Simulation summary

## cubic CrF$_6$Rb$_3$ (Fm-3m, cubic)
r²SCAN+U results
volume: 18.4 Å³ per atom

## Nb4Te17I4 (C2/c)
r²SCAN+rVV10 results
volume: 34.6 Å³ per atom

## Ti3VC2N2 (R-3m)
r2SCAN results
volume: 9.5 Å³ per atom

## monoclinic LuPaSe$_4$ (P2/c, monoclinic)
r²SCAN+rVV10 results
volume: 29.3 Å³ per atom

## monoclinic F$_4$NaW (C2/c, monoclinic)
r2SCAN results
volume: 13.1 Å³ per atom

## cubic CdZr$_3$ (Pm-3m, cubic)
r2SCAN results
volume: 22.1 Å³ per atom

## monoclinic BaMn$_5$O$_6$ (C2, monoclinic)
r²SCAN+U results
volume: 14.6 Å³ per atom

## CaThN2 (R-3m)
HSE06+D3 results
volume: 16.1 Å³ per atom

## Lu3PtAg2Al3 (P-62m)
r2SCAN results
volume: 19.8 Å³ per atom

## orthorhombic CsFeS$_2$ (Immm, orthorhombic)
r2SCAN results
volume: 29.6 Å³ per atom
experimental value: volume 28.79 Å³/atom (diffraction)

## Sr4SnI4 (C2/m)
r2SCAN results
volume: 43.9 Å³ per atom

## tetragonal FeNbO$_4$ (I4$_1$md, tetragonal)
r²SCAN+rVV10 results
volume: 11.0 Å³ per atom
experimental value: FeNbO4 (P2/c): volume 10.82 Å³/atom (diffraction)

## monoclinic CrO$_4$Os (P2/c, monoclinic)
r2SCAN results
volume: 10.2 Å³ per atom

## K2CuNbS4 (Fddd)
r²SCAN+rVV10 results
volume: 25.5 Å³ per atom
experimental value: volume 26.50 Å³/atom (diffraction)

## tetragonal N$_2$NaV (I-42d, tetragonal)
r2SCAN results
volume: 13.4 Å³ per atom

## rhombohedral Ca$_4$MnO$_5$ (R-3m, rhombohedral)
r2SCAN results
volume: 13.1 Å³ per atom